Simulation summary

At the GFN1-xTB (tight binding) level, monoclinic Bi3Se4Br (C2/m) (+0.8% uniaxial strain along [010]) shows an average volume per atom of 25.2 Å³/atom.
According to r²SCAN, tetragonal CaF2 (calcium fluoride) (P42/mnm) (+2.4% biaxial strain in the (001) plane) has an average volume per atom of 16.5 Å³/atom. Experiment gives unstrained CaF2 (Fm-3m) a volume of 13.58 Å³/atom (diffraction).
At the GGA-PBEsol level, CoNi2Cu3Sn2 (Pm) (+1.5% uniaxial strain along [100]) shows an average volume per atom of 13.0 Å³/atom.
According to r²SCAN, hexagonal ordered Ta0.5Nb0.5C (P-6m2) (at 20 GPa) has an average volume per atom of 12.4 Å³/atom.
According to MACE-MPA-0 (machine-learned potential), tetragonal Cu6PtGa (P4/mmm) (-3% biaxial strain in the (110) plane) has an average volume per atom of 12.5 Å³/atom.
At the GGA-PBE level, beta-NaS (P63/mmc) (started as P63/mmc) shows an average volume per atom of 22.6 Å³/atom. As measured, NaS (R-3m) has a volume of 26.23 Å³/atom (diffraction).
At the PBE+D4 level, InGaN2 (R-3m) (at 16 GPa) shows an average volume per atom of 10.3 Å³/atom.
At the r²SCAN level, bcc molybdenum (at 4.5 GPa) shows an average volume per atom of 15.4 Å³/atom. Experiment gives Mo (Im-3m) at ambient pressure a volume of 15.59 Å³/atom (diffraction).
According to GGA-PBE, cubic cadmium telluride (-2.4% biaxial strain in the (001) plane) has an average volume per atom of 35.6 Å³/atom. When unstrained CdTe (F-43m) is measured, the volume is 34.01 Å³/atom (diffraction).
At the GGA-PBE level, hexagonal NaCo3B (P6/mmm) shows an average volume per atom of 11.6 Å³/atom.
According to GGA-PBE, orthorhombic ordered Sn0.5Si0.5 (I212121) has an average volume per atom of 27.6 Å³/atom.
According to r²SCAN, monoclinic ordered GeS0.375Se0.25Te0.375 (C2/m) (at 6 GPa) has an average volume per atom of 20.9 Å³/atom.
At the PBE+U level, rhombohedral Cs2LiCr3F12 (R-3m) shows an average volume per atom of 16.0 Å³/atom.
At the GGA-PBEsol level, cubic ordered Mg0.25Zn0.75S (Pm-3m) (at 2.5 GPa) shows an average volume per atom of 15.8 Å³/atom.
According to GGA-PBE, hexagonal HfMo2N3 (P-6m2) has an average volume per atom of 10.8 Å³/atom.
According to GGA-PBEsol, w-indium nitride (+1.6% uniaxial strain along [0001]) has an average volume per atom of 15.5 Å³/atom. Measurements on unstrained InN (P63mc) find a volume of 15.39 Å³/atom (diffraction).
According to r²SCAN, hexagonal TaP (tantalum phosphide) (P-6m2) has an average volume per atom of 15.8 Å³/atom.
At the GGA-PBEsol level, antifluorite lithium oxide shows an average volume per atom of 8.0 Å³/atom. As measured, Li2O (Fm-3m) has a volume of 8.26 Å³/atom (diffraction).
According to r²SCAN, orthorhombic ordered Zn0.5Hg0.5S0.5Se0.5 (Pmm2) (+3% biaxial strain in the (001) plane) has an average volume per atom of 24.7 Å³/atom.
According to DFT-LDA, CdZnSe2 (P3m1) has an average volume per atom of 24.8 Å³/atom.
According to optB88-vdW, HfTi4N5 (Immm) (at 4 GPa) has an average volume per atom of 9.9 Å³/atom.
According to rev-vdW-DF2, trigonal In3Al3AsSb5 (P3m1) has an average volume per atom of 32.2 Å³/atom.
According to PET-OMAD-S (machine-learned potential), trigonal Al6P5N (P31m) (+1.2% biaxial strain in the (0001) plane) has an average volume per atom of 18.6 Å³/atom.
At the SCAN level, altaite (lead telluride) shows an average volume per atom of 34.1 Å³/atom. When it is measured, the volume is 33.36 Å³/atom (120 K, diffraction).